DFT results

DFT (PBE) predicts that monoclinic Si7Ge4Sn3 (Cm) (under biaxial strain of +2.4% in the (010) plane) has a cell volume per atom of 25 A^3/atom.
PBE+D3(BJ) predicts that rhombohedral Al2NP (R3m) (under uniaxial strain of -0.5% in the [11-20] direction) has a cell volume per atom of 15 A^3/atom.
MACE-MPA-0 (machine-learned potential) gives NbWTi2O8 (Pm) a cell volume per atom of 12 A^3/atom.
DFT (PBE) gives monoclinic W3HfO8 (P2/m) a cell volume per atom of 12 A^3/atom.
DFT-LDA predicts that orthorhombic HfGeO4 (Cmmm) has a cell volume per atom of 11 A^3/atom. In experiments on HfGeO4 (I41/a), the volume is 10.34 Å³/atom (diffraction).
DFT (PBE) gives wurtzite GaN (P63mc) (-0.75% biaxial strain in the (0001) plane) a cell volume per atom of 12 A^3/atom. As measured, unstrained GaN (P63mc) has a volume of 11.52 Å³/atom (diffraction).
Stillinger-Weber (force field) predicts that Cd2ZnSTe2 (Imm2) (+2% biaxial strain in the (001) plane) has a cell volume per atom of 29 A^3/atom.
DFT (PBE) predicts that tetragonal RuCuAl4 (P4/mmm) has a cell volume per atom of 17 A^3/atom.
DFT (PBE) predicts that monoclinic ordered Hf0.5Ti0.5O2 (P21/m) (at 1.5 GPa) has a cell volume per atom of 11 A^3/atom.
GFN1-xTB (tight binding) gives tsumoite (BiTe) (under biaxial strain of -1% in the (0001) plane) a cell volume per atom of 31 A^3/atom. Experiment gives unstrained BiTe (P-3m1) a volume of 33.89 Å³/atom (diffraction).
r2SCAN meta-GGA predicts that cubic K3AgO2 (Pn-3m) (at 4 GPa) has a cell volume per atom of 18 A^3/atom. In the lab, K3AgO2 (P212121) at ambient pressure shows a volume of 21.24 Å³/atom (diffraction).
SevenNet-l3i5 (machine-learned potential) predicts that orthorhombic KBiF4 (Cmmm) has a cell volume per atom of 21 A^3/atom.
r2SCAN meta-GGA predicts that tetragonal Hf2ZrSiO8 (I-4m2) has a cell volume per atom of 12 A^3/atom.
DFT (PBE) predicts that monoclinic AlInGa4As6 (Cm) has a cell volume per atom of 25 A^3/atom.
MACE-MPA-0 (machine-learned potential) predicts that BAlNP (Pmc21) has a cell volume per atom of 12 A^3/atom.
DFT-LDA gives rhombohedral ordered AlAs0.5Sb0.5 (R3m) a cell volume per atom of 26 A^3/atom.